- Rb$_2$LiCrI$_6$ (P$\bar{3}$m1): r²SCAN+rVV10 V/N 37.2 Å³/atom
- Na$_2$ZnF$_4$ (Pbam): r2SCAN V/N 11.9 Å³/atom
- Cr$_2$ThO$_6$ (Fddd): r²SCAN+rVV10 V/N 11.9 Å³/atom
- Tl$_2$NiPdF$_6$ (Fm$\bar{3}$m): r²SCAN+U V/N 14.7 Å³/atom
- Rb(HF)F·H2O (Cc): r2SCAN V/N 12.5 Å³/atom
- Sr$_5$CaPb$_3$ (P4/nmm): r2SCAN V/N 42.4 Å³/atom
- Cs$_3$MnBr$_5$ (Cmcm): r2SCAN V/N 37.4 Å³/atom; vs lab value: Cs3MnBr5 (I4/mcm): volume = 39.83 Å³/atom (diffraction)
- Mn2Rh5AlB2 (P4/mbm): r2SCAN V/N 12.4 Å³/atom
- Ti3Pt3Al2 (Cmcm): r2SCAN V/N 16.2 Å³/atom
- CoScN$_2$ (R$\bar{3}$m): r2SCAN V/N 9.2 Å³/atom
- YHgTl (P$\bar{3}$m1): r2SCAN V/N 25.8 Å³/atom
- IrPSe (P213): rev-vdW-DF2 V/N 16.6 Å³/atom